| Crystal | Symmetry | Case | Theory | Remark | Result | expt. |
|---|---|---|---|---|---|---|
| niobium(IV) oxychloride | C2/m, monoclinic | - | r²SCAN+rVV10 | - | atomic volume 20.0 A^3/atom | - |
| TlHg₃O₂F₃ | C2/c, monoclinic | - | r²SCAN+rVV10 | - | magnetization M 0.00 Bohr magnetons per atom | - |
| Sc3In5Sn4 | Pmmm | - | r2SCAN | - | magnetization M 0.00 Bohr magnetons per atom | - |
| CuMo3Se3 | P63/m | - | r2SCAN | - | formation energy per atom -0.38 eV/atom | - |
| copper monobromide | R3m, rhombohedral | - | PBE+D3 | - | ρ 6.11 g cm⁻³ | CuBr (γ, F-43m): density 5.26 g/cm³ (X-ray density) |
| ZrPt | Cmcm | - | LDA | - | atomic volume 18.3 A^3/atom | ZrPt (Pm-3m): volume 18.13 Å³/atom (diffraction) |
| V₂As₃ | C2/m, monoclinic | - | r2SCAN | the magnetic order is undecided | largest local moment 1.37 μ_B; magnetic polarization J 0.32 T; absolute DOS spin polarization at E_F 12 %; magnetic energy difference ΔE = E_other − E_FM (lowest-energy other order) 2 meV per magnetic atom | - |
| MgMnF4 | I41md | - | a study of an altermagnet's splitting in HSE06 (with r²SCAN+U+rVV10's k-mesh correction) | - | mean AM spin splitting at the HSE06 level 0.061 eV | - |
| LaMnOTe | P2₁/m, monoclinic | - | r²SCAN+rVV10 | - | formation energy per atom -2.09 eV/atom | - |
| Rb2Pt3Au2 | R-3m | - | r2SCAN | - | magnetization M 0.00 Bohr magnetons per atom | - |
| β-gallium sesquiselenide | Cc, monoclinic | - | PBE | - | atomic volume 26.2 A^3/atom | volume 24.56 Å³/atom (diffraction) |
| ilmenite NiTiO3 | R-3 | - | derived from a Pourbaix diagram (r²SCAN+U, with tabulated energies of ions and oxides) | - | worst-case Pourbaix instability ΔG_pbx normalised per nickel atom (pH = 14, E = 0.6 to 1.5 V) 0.32 eV | - |
| NaCu2AlP2 | Ibam | - | vdW-DF3-opt2 | - | ρ 3.39 g cm⁻³; ΔE vs. competing phases 154 meV per atom | - |
| K₂CoPdF₆ | P4/m, tetragonal | transition: Néel | PBE linear response, mean field | - | linear-response MFA antiferromagnetic transition temperature T_N 700 K | - |
| plumbous fluoride | P3̄m1, trigonal | - | HSE06 | - | magnetization M 0.00 Bohr magnetons per atom | - |
| LaCoIn₅ | P4/mmm, tetragonal | - | r2SCAN | - | largest local moment 0.89 μ_B; magnetic polarization J 0.00 T; absolute DOS spin polarization at E_F 0.0 %; magnetic energy difference ΔE = E_other − E_FM (lowest-energy other order) -11 meV per magnetic atom | - |